Computed values

Si4V3Zr (space group Pmm2, no. 25) | PET-OMat-S (machine-learned potential) (remark: doubtful: it relaxed to a cell whose proportions differ from the given one's by over 8%) | G_VRH 54.71 GPa | Hill Young's modulus EH 145.4 GPa
Cr4Er3Ge4 (space group Immm, no. 71) | GGA-PBE | V/N 18.4 Å^3/atom
AsBrZn2 (space group R3m, no. 160), uniaxial [11-20] strain of +2.25%, laterally clamped | LDA (remark: without LO-TO splitting) | highest optical phonon frequency at Γ 270 cm-1
ordered Al0.25In0.75N (space group Cm, no. 8) | LDA | average electron effective mass 0.08 m0
ordered Al0.5Ga0.5As (space group F-43m, no. 216) | r²SCAN (remark: doubtful: it includes the strain energy of another functional's geometry) | formation energy from the elements -0.54 eV atom⁻¹
YCoAgB2 (space group I-4m2) | GGA-PBEsol | density of states within about 0.2 eV of the Fermi energy 0.711 states/eV per atom | spin polarization around the Fermi energy -4.95 % | maximum spin magnetic moment on a single atom 0.409 Bohr magnetons
lead(II) sulfide (PbS), 2D sheet | HSE06@PBE | E_vac − E_VBM 4.69 eV
maldonite (Au2Bi) | PET-OMAD-S (machine-learned potential) | lowest optical phonon frequency at Γ (imaginary shown as negative) 12.98 cm-1
ordered MnSe0.75Te0.25 (space group Pmm2, no. 25), under uniaxial strain of -3.6% in the [100] direction | optB88-vdW+U | maximum spin magnetic moment on a single atom 4.420 Bohr magnetons
HfCr3N4 (space group Pm-3m) | MACE-MPA-0 (machine-learned potential) (remark: not the ground state; without LO-TO splitting) | highest optical phonon frequency at Γ 513 cm-1
AgCu2Sn (space group P-6m2, no. 187), under biaxial strain of +1.6% in the (0001) plane | LDA | density of states within about 0.2 eV of the Fermi energy 0.414 states/eV per atom | average vF 9.270 10⁵ m/s | strain energy Es 4.543 meV per atom | mean in-plane stress σ∥ (positive = tensile) 2.367 GPa
β1-divanadium hydride | SevenNet-l3i5 (machine-learned potential) | V/N 9.7 Å^3/atom
Cu (space group Fm-3m) | GGA-PBE | V/N 11.9 Å^3/atom [observed: volume 11.60 Å³/atom (diffraction)]
Co3Ni2Si10 (space group R-3m, no. 166) | LDA | density of states within about 0.4 eV of the Fermi energy 0.243 states/eV per atom
AsILuRb (space group R3m, no. 160), pressurized to 2 GPa | GGA-PBEsol (remark: without LO-TO splitting) | highest optical phonon frequency at Γ 179 cm-1
FPZn2 (space group R-3m, no. 166) | GGA-PBEsol | ρ 5.133 g cm⁻³ | mean distance to the closest neighbouring atom 2.433 Å | lattice parameter a 3.650 Å | lattice parameter c 15.20 Å | average Zn-site bond length (6 nearest neighbors) 2.461 Å
O7ScSi2Y (space group C2, no. 5), (001) plane strained biaxially by +1.5%, remaining dimensions unchanged | GGA-PBE | strain energy Es 5.215 meV per atom | mean in-plane stress σ∥ (positive = tensile) 4.730 GPa
α-Si3N4 (space group P31c), +1.5% shear strain between [11-20] and [0001] | GGA-PBE | strain energy Es 0.936 meV per atom | shear component of the stress tensor 1.871 GPa
NdAlSi (space group I41md), +1.5% biaxial strain in the (001) plane | GGA-PBE | V/N 22.5 Å^3/atom
hexagonal zinc sulphide, under biaxial strain of -1% in the (10-10) plane | Stillinger-Weber (force field) | V/N 19.6 Å^3/atom [observed: unstrained ZnS (P63mc): volume 19.81 Å³/atom (diffraction)]
Sb2SeTe2, 2D sheet, biaxial strain ε∥ = +1% | GGA-PBE | strain energy Es 1.497 meV per atom | average in-plane stress σ2D (+ tensile, − compressive) 0.784 N/m
CPbSSn (space group P3m1, no. 156) | rev-vdW-DF2 (remark: without LO-TO splitting) | highest optical phonon frequency at Γ 583 cm-1
P2Se3 (space group P21/c) | PBE+D3 (remark: doubtful) | directionally averaged hole effective mass (harmonic mean) 1.774 m0
Li4Mn3Nb3O16Te2 (space group Cm, no. 8), under uniaxial strain of -1.2% in the [010] direction | GGA-PBE (remark: not the ground state) | total magnetic moment per atom 0.52 Bohr magnetons per atom